Calculations on YBa2Ag3O6 in P4/mmm (pressurized to 12 GPa) with r²SCAN yield an electronic density of states near the Fermi level (within about 0.4 eV) of 0.097 states/eV per atom.

Calculations on Y3ScO6 in R3 (+0.8% uniaxial strain along [0001]) with HSE06 yield a calculated direct gap Eg,dir of 6.396 eV, a strain energy per atom of 0.422 meV per atom and a uniaxial normal stress (compression negative) of 1.242 GPa.

Calculations on PdTeO3 in P21/m (+1% biaxial strain in the (001) plane) with HSE12 yield a calculated direct gap Eg,dir of 3.077 eV and a median optical transition energy E_med of 7.788 eV.

With LDA, we obtain for MnGa4 in Im-3m (remark: not the ground state) an electronic density of states near the Fermi level (within about 0.2 eV) of 0.539 states/eV per atom, a spin polarization around the Fermi energy of 33.84 % and a maximum site-projected spin moment of 0.441 μB. Experimentally, MnGa4 (Im-3m) has an ordered moment of 0.8 μB (cubic PtHg4 type, for Mn, 1.5 K, neutron powder diffraction).

Calculations on Co5Cu in P2/m (under biaxial strain of -1.5% in the (010) plane) with PBEsol (remark: doubtful) yield a strain energy per atom of 6.306 meV per atom.

Calculations on SnZnSe2 in I-42d with WC yield a V/N of 25.1 A^3/atom.

With r²SCAN, we obtain for Ni2P in I4/mcm a ΔHf of -0.28 eV/atom. In experiments on Ni2P (P-62m), the formation enthalpy is -44 kcal/mol, or -0.636 eV/atom (298 K).

With r²SCAN, we obtain for Cu2SiS2Te in Imm2 (on the lattice of Cu2GeS2Te) a modulus of rigidity (Hill average) of 33.65 GPa, a modulus of elasticity (Hill average) of 85.60 GPa, a VRH Poisson's ratio of 0.272, a polycrystalline longitudinal sound velocity of 4.830 km s⁻¹ and a polycrystalline shear wave velocity of 2.704 km s⁻¹.

With PBEsol, we obtain for PtPbH6 in R-3m an electron band mass of 0.34 m0.

Calculations on CsCrTe2 in R3m with DD-r2SCANH yield a magnetization M of 0.75 μ_B/atom.

Calculations on Ni2AgAl3 in P3m1 with MACE-MPA-0 (machine-learned potential) yield a V/N of 14.2 A^3/atom.

With r2SCAN+rVV10, we obtain for YInTi2O7 in Imma an electron band mass of 0.43 m0.

Calculations on BaSrCo4O8 in P-3 (+3% strain applied along the [0001] axis) with OFR2 yield a maximum site-projected spin moment of 2.176 μB.

With PBEsol, we obtain for CoCuAl in I4mm (-0.75% uniaxial strain along [100]) an electronic density of states near the Fermi level (within about 0.2 eV) of 0.522 states/eV per atom and an average vF of 3.632 10⁵ m/s.

With vdW-DF-cx, we obtain for TiAl2 in I41/amd (at 15 GPa) an electronic density of states near the Fermi level (within about 0.4 eV) of 0.411 states/eV per atom.

Calculations on Cu4MnNiGe2S8 in Amm2 with PBEsol yield a V/N of 17.8 A^3/atom.